Calculated properties

At the r²SCAN+rVV10 level, CsCaPO4 (P31c) shows a volume of 18.8 Å3/atom. At the PBEsol interface line-up with HSE06 oxide band edges level, the TiN/2.65 nm HfO2/0.5 nm SiO2 gate stack with 2 N in the O layer and 4 Pt in the contact atomic layer shows an effective workfunction of 4.72 eV. According to r2SCAN, Bi2Si3As2O12 (I213) has a total magnetic moment per atom of 0.00 μ_B/atom. According to PBE-D3(BJ), ATO-type AlPO4 at 345 K and 1 bar has an E − E_quartz of 8.06 kJ/mol per T. According to r2SCAN, rhodium monoarsenide (RhAs) (Pnma) has a volume of 15.6 Å3/atom. In the lab, RhAs (Pnma) shows a volume of 15.09 Å³/atom (diffraction). At the r²SCAN+rVV10 level, a (112)-oriented ZrYTe surface (I4/mmm) shows an electron work function of 3.37 eV. According to r2SCAN, a (100)-oriented GaIrHo surface (Pnma) has an electron work function of 2.84 eV. At the r2SCAN level, Ba2CoNbO6 (I4/mmm) shows a computed electronic band gap of 0.92 eV. According to RPBE, a (100)-oriented Zn2Rh3Ge surface (Cmmm) has a DFT-RPBE adsorption energy E_ads of H of -0.25 eV, a RPBE-calculated adsorption energy E_ads for CH3 of 1.11 eV and a ΔE_H* − ΔE_CH3* from RPBE of -1.36 eV. At the r2SCAN level, HfO2: polar orthorhombic HfO2 with 1 N, 1 Zr and 3 H added, and 1 Hf and 1 O removed, in charge state +2, structure 5f618f shows an energy relative to the starting structure of -0.28 eV. According to r2SCAN, Co2MgP2 (I4/mmm) has a density of 5.34 g cm⁻³, an E_compound − E_competing phases of 24 meV per atom, an E_coh per atom of 4.17 eV/atom and a density of states at the Fermi energy of 0.33 per eV per atom. At the DFT code (r²SCAN) level, WSe2 with 10^20.56 niobium dopant atoms per cubic centimetre, synthesized at 800 °C with the anion share set to 0.3 (remark: an upper limit) shows a log₁₀ of the concentration of compensating charges in cm⁻³ of 12. At the r²SCAN+rVV10 level, the neutral point defect V_S in Hf2NiS6 (P-3m1) (S-rich limit) shows a formation enthalpy of 0.67 eV. At the VASP (PBEsol with hybrid band edges) level, BP with 10^18.25 beryllium dopant atoms per cubic centimetre, synthesized at 1100 °C with the anion share set to 1 shows a log₁₀(p/cm⁻³) of 18.00, a log10 dopant solubility [cm^-3] of 18.29 and a chemical-potential supersaturation of -0.0179 eV. At the r2SCAN level, NiMgLa (P-62m) shows a density of 5.53 g cm⁻³, an E_compound − E_competing phases of 12 meV per atom, an E_coh per atom of 3.65 eV/atom and a density of states at the Fermi energy of 0.77 per eV per atom. According to HSE (33% exact exchange) defect energies with mass action, CuGaSe2 doped to 10^16 cm⁻³ with beryllium and prepared at a growth temperature of 950 °C, a copper share of 0.83 and an anion share of 1 has a log₁₀(p/cm⁻³) of 19.62, a log₁₀ of the concentration of compensating charges in cm⁻³ of 17.65 and a chemical-potential supersaturation of -1.15 eV.